Simulation summary

the lutetium tungsten oxide Lu2WO6 (P2_12_12_1) was studied in HSE06 hybrid DFT, where its formation energy per atom equals -3.1 eV per atom.
the lithium chromium telluride LiCr2Te4 (Fd-3m) was studied in DFT (PBE), where its computed band gap E_g equals 0.0 eV.
RhPtAg2Cd4 (P4mm) was studied in r2SCAN+rVV10, where its bulk modulus K equals 119 GPa.
Within r2SCAN meta-GGA, ruthenium diselenide (RuSe2) (Pnnm) is found to have a formation energy per atom of -0.5 eV per atom. In the lab, RuSe2 (Pa-3) shows a formation enthalpy of -0.6056 eV/atom (298.15 K, weighted average of second- and third-law evaluations, selenium vapour pressure).
Within the learned potential PET-MAD, at its own relaxed structure and not DFT's, Cu3BaO6H6Cl2 (P-3m1) is found to have a volume after relaxation with a machine learning potential of 13.49 Å^3/atom, a ML-potential energy of formation for structures optimised with the same potential of -1.148 eV per atom and a MLIP energy above competing phases (MLIP-relaxed structures) of 115 meV per atom.
Within r2SCANh, Pb2BaTeO6 (R-3) is found to have a computed band gap E_g of 4.2 eV.
lanthanum aluminate (LaAlO3) (I4/mcm) was studied in r2SCAN meta-GGA, where its theoretical density equals 6.52 g/cm³, its ΔE vs. competing phases equals -70 meV per atom and its atomization energy per atom equals 6.83 eV per atom. As measured, LaAlO3 (rhombohedral perovskite, R-3c) has a density of 6.51 g/cm³.
GdPt3 (P63/mmc) was studied in r2SCAN meta-GGA, where its theoretical density equals 17.39 g/cm³, its ΔE vs. competing phases equals 57 meV per atom, its atomization energy per atom equals 6.21 eV per atom and its total density of states (TDOS) at E_F equals 0.86 per eV per atom.
the titanium beryllium germanide Ti6BeGe2 (P-62m) was studied in r2SCAN meta-GGA, where its bulk modulus K equals 136 GPa.
the manganese tungsten oxide Mn2WO6 (P6_322) was studied in r2SCAN+rVV10, where its magnetization M equals 0.2 μ_B/atom.
the sodium strontium iron oxide NaSrFe2O6 (P4/mmm) was studied in r2SCAN+U, where its largest site-resolved magnetic moment equals 3.27 μ_B, its saturation magnetic polarisation J_s equals 0.87 T, its magnitude of the spin polarization at the Fermi level equals 38 % and its FM stabilisation energy against the most favourable competing order equals 57 meV per magnetic atom.
the sodium erbium selenide NaErSe2 (Fd-3m) was studied in DFT (PBE), where its V/N equals 25 Å^3/atom.
Within HSEsol, HgAl2Te4 (I-4) is found to have a computed band gap E_g of 1.9 eV.
the copper nickel oxide Cu2NiO4 (Fd-3m) was studied in r2SCAN meta-GGA, where its V/N equals 10 Å^3/atom.
bismuth tantalate (BiTaO4) (C2/c) was studied in HSE06 hybrid DFT, where its computed band gap E_g equals 4.1 eV. In the lab, BiTaO4 (P-1) shows a band gap of 2.77 eV (powder, UV-visible diffuse reflectance).
Within r2SCAN meta-GGA, the cobalt nickel phosphide Co5Ni2P (Cmcm) is found to have a V/N of 11 Å^3/atom.